First-principles data

Al<sub>2</sub>InLaPt<sub>2</sub> (P-3m1, #164) was studied in r2SCAN+SOC, where its calculated band gap E<sub>g</sub> equals 0.00 eV.
Within BEEF-vdW, Cu<sub>3</sub>Hf<sub>3</sub>InMg<sub>3</sub>Zn<sub>2</sub> (Imm2, #44) is found to have an average volume per atom of 17.7 Å³ per atom.
GeNiTi (Pnma, #62) (uniaxial strain ε = +2% along [010]) was studied in MACE-MPA-0 (machine-learned potential), where its lowest zone-center optical phonon frequency (negative if imaginary) equals 81.84 cm^-1.
Within PBEsol, Ga<sub>5</sub>Si (P-62m, #189) (remark: without LO-TO splitting) is found to have an ω<sub>max</sub>(Γ) of 183 cm^-1.
palladium(II) selenate (C2/c, #15) (constrained to the PdSO<sub>4</sub> lattice) was studied in DSH, where its calculated lowest direct band-gap energy E<sub>dir</sub> equals 5.375 eV.
Within r2SCAN+D3(BJ), Li<sub>3</sub>S<sub>2</sub>SbSe<sub>2</sub> (Fmm2, #42) is found to have an average volume per atom of 22.9 Å³ per atom.
Within vdW-DF3-opt2, YSbV2O8 (I-4m2) is found to have a hole eff. mass (directional harmonic avg.) of 1.456 mₑ.
elemental silicon (C2/m, #12) (P = 1 GPa) was studied in r2SCAN, where its a equals 13.77 Å, its length of lattice vector b equals 3.832 Å, its unit-cell parameter c equals 6.313 Å, its ρ equals 2.256 g/cm3, its ⟨d<sub>NN</sub>⟩ equals 2.330 Å and its shortest center-to-vertex distance in the Si coordination polyhedron equals 2.309 Å. Measurements on Si (diamond cubic, Fd-3m) at ambient pressure find a density of 2.34 g/cm³ (293 K).
Within PET-OMat-S (machine-learned potential), CuHfTi (I4mm, #107) (uniaxial strain ε = +1.5% along [100]) (remark: without LO-TO splitting) is found to have an ω<sub>max</sub>(Γ) of 240 cm^-1.
Within r2SCAN+D3(BJ)-ATM, yttrium hypocarbide electride (R-3m, #166) ((0001) in-plane biaxial strain of -1.6%) is found to have an average volume per atom of 22.3 Å³ per atom. Measurements on unstrained Y2C (R-3m) find a volume of 22.71 Å³/atom (diffraction).
Within PBEsol, In4AsBi3 (R3m) (on the lattice of Ga4AsBi3) is found to have a density of states N(E) averaged over approximately E<sub>F</sub> ± 0.2 eV of 0.079 states/eV per atom.
Within MS1, Lu2HfZrN2O4 (C2) is found to have a calculated lowest direct band-gap energy E<sub>dir</sub> of 3.289 eV.